According to GW (G0W0 from PBE), rock-salt silver bromide has a calculated band gap of 1.8 eV. In experiments on it, the band gap is 2.68 eV (NaCl structure, indirect, at low temperature).

According to MACE-MPA-0 (machine-learned potential), AlMo in Cmmm (on the lattice of TiMo) (remark: without LO-TO splitting) has a highest optical phonon frequency at Γ of 273 cm⁻¹.

At the PET-OMAD-S (machine-learned potential) level, PtAu in P4/mmm shows a mean atomic volume of 16 Å3/atom.

According to GGA-PBE, AuIn8Sb in C222 has an E_form of 0.0 eV atom⁻¹.

According to GGA-PBE, CuAu-ordered InGaP2 in P-4m2 (+1% biaxial strain in the (001) plane) has an out-of-plane strain ε⊥ for the (001) orientation of -0.948 %.

According to GFN1-xTB (tight binding), GeSi5N8 in Pm (+2.25% biaxial strain in the (001) plane) has a mean atomic volume of 12 Å3/atom.

At the GGA-PBEsol level, BaSnZr2O6 in I-42m, no. 121 shows a lowest zone-center optical phonon frequency (negative if imaginary) of -114.5 cm⁻¹, an ε∞ (isotropic average) of 6.215, an isotropically averaged refractive index n(λ → ∞) of 2.493 and a linear birefringence (e-ray index minus o-ray index) of 0.029.

According to GGA-PBE, Sc2InAlN4 in P2/m, no. 10 (+1.5% uniaxial strain along [001]) has a mean atomic volume of 11 Å3/atom.

At the PET-OMat-S (machine-learned potential) level, Hf3Zr3SiC2N3 in Cm, no. 8 (-0.8% biaxial strain in the (001) plane) shows a mean atomic volume of 13 Å3/atom.

According to PBE+D3(BJ), fluorite calcium fluoride has a mean atomic volume of 14 Å3/atom. In experiments on it, the volume is 13.50 Å³/atom (100 K, diffraction).

At the revPBE level, MgSnP2 in P3m1, no. 156 shows a lowest zone-center optical phonon frequency (negative if imaginary) of 75.20 cm⁻¹.

According to r²SCAN, simple cubic antimony (at 4 GPa) has a unit-cell edge length a of 3.027 angstrom, a density ρ of 7.290 g cm⁻³, an average nearest-neighbor distance ⟨dNN⟩ of 3.027 angstrom, a d_min(Sb–first shell) of 3.027 angstrom, a largest Sb–ligand distance in the first coordination shell of 3.027 angstrom and a dilatation ΔV/V of -5.730 %. Experiment gives Sb (Pm-3m) at ambient pressure a = 3.16 Å (diffraction). Experiment gives Sb (rhombic) at ambient pressure a density of 6.62 g/cm³.

According to CHGNet 0.3.0 (machine-learned potential), K2NiF4-type La2CoO4 has a lowest zone-center optical phonon frequency (negative if imaginary) of 83.26 cm⁻¹.

According to PBE+D3(BJ), ZrTiCl8 in P2, no. 3 (on the lattice of HfZrCl8) (remark: without LO-TO splitting) has a highest optical phonon frequency at Γ of 437 cm⁻¹.

At the r²SCAN level, FePtPd in P3m1, no. 156 (on the lattice of FePtNi) shows a DOS within ~0.2 eV of EF of 0.612 states/eV per atom, a ⟨vF⟩ of 5.552 10⁵ m/s, a spin polarisation near the Fermi level of -52.73 % and a largest atomic spin magnetic moment of 3.152 μ_B.

At the r²SCAN level, Ir2PtPdSi4 in Pm, no. 6 (remark: doubtful: it includes the strain energy of another functional's geometry) shows an E_form of -0.7 eV atom⁻¹.

According to Tersoff (force field), GeSi3 in Pmc2_1, no. 26 (+2.25% shear strain between [001] and [100]) has an E_strain of 1.578 meV/atom and a shear stress component of 1.084 GPa.

At the GGA-PBEsol level, CaSc2Sn2 in P4mm, no. 99 (at 2 GPa) shows a dilatation ΔV/V of -5.912 %.

At the MACE-MPA-0 (machine-learned potential) level, rock-salt cadmium telluride in Fm-3m, no. 225 shows a mean atomic volume of 29 Å3/atom. When CdTe (F-43m) is measured, the volume is 34.01 Å³/atom (diffraction).

At the RPBE level, diamond cubic silicon shows a calculated band gap of 0.7 eV. In the lab, it shows a band gap of 1.11 eV (cubic).

According to MACE-MPA-0 (machine-learned potential), TiNiCuAl in P4mm (-1.2% biaxial strain in the (001) plane) has an E_strain of 1.506 meV/atom and a mean in-plane stress (negative in compression) of -1.544 GPa.

At the r²SCAN+D4 level, layered hexagonal AlN in P63/mmc shows a mean atomic volume of 10 Å3/atom. In experiments on AlN (P63mc), the volume is 10.43 Å³/atom (diffraction).

At the GGA-PBE level, SrLa2SnO6 in P2_1/c, no. 14 (at 6 GPa) shows a calculated direct band gap of 2.093 eV.

According to DFT-LDA, rock-salt cesium iodide has a mean atomic volume of 53 Å3/atom. In the lab, CsI (Pm-3m) shows a volume of 47.62 Å³/atom (diffraction).

According to GGA-PBEsol, Zn6S4TeSe in R3 has a unit-cell edge length a of 6.749 angstrom, a lattice constant c of 19.20 angstrom, a density ρ of 4.782 g cm⁻³ and an average nearest-neighbor distance ⟨dNN⟩ of 2.354 angstrom.

According to HSEsol, cubic PbZrO3 in Pm-3m has a calculated band gap of 3.4 eV.

According to GGA-PBE, BC8 germanium has a mean atomic volume of 22 Å3/atom. Measurements on Ge (Fd-3m) find a volume of 22.63 Å³/atom (298 K, diffraction).

According to GGA-PBE, Hf3AlN in Cmcm (+1.5% biaxial strain in the (001) plane) has a unit-cell edge length a of 3.367 angstrom, a b lattice parameter of 11.56 angstrom, a lattice constant c of 8.796 angstrom, a density ρ of 11.19 g cm⁻³, an average nearest-neighbor distance ⟨dNN⟩ of 2.384 angstrom and a d_min(N–first shell) of 2.258 angstrom. Measurements on unstrained Hf3AlN (phase not stated) find a density of 11.2 g/cm³ (ceramic).

According to GGA-PBEsol, BaFe2HfO6 in R3, no. 146 (-3.6% biaxial strain in the (0001) plane, other dimensions held) has a largest atomic spin magnetic moment of 3.538 μ_B, an E_strain of 40.35 meV/atom and a mean in-plane stress (negative in compression) of -15.83 GPa.

According to r²SCAN, Pb2CuTeO6 in I4/m, no. 87 (+2% biaxial strain in the (001) plane) has a unit-cell edge length a of 5.518 angstrom, a lattice constant c of 8.591 angstrom, a density ρ of 8.907 g cm⁻³, an average nearest-neighbor distance ⟨dNN⟩ of 2.094 angstrom, a d_min(O–first shell) of 1.920 angstrom and a largest O–ligand distance in the first coordination shell of 2.011 angstrom.

According to DFT-LDA, IrRh2Al3 in C2/m (-3.6% biaxial strain in the (001) plane) has a calculated band gap of 0.0 eV.

At the GGA-PBE level, cubic SrZrO3 in Pm-3m (remark: without LO-TO splitting) shows a highest optical phonon frequency at Γ of 538 cm⁻¹.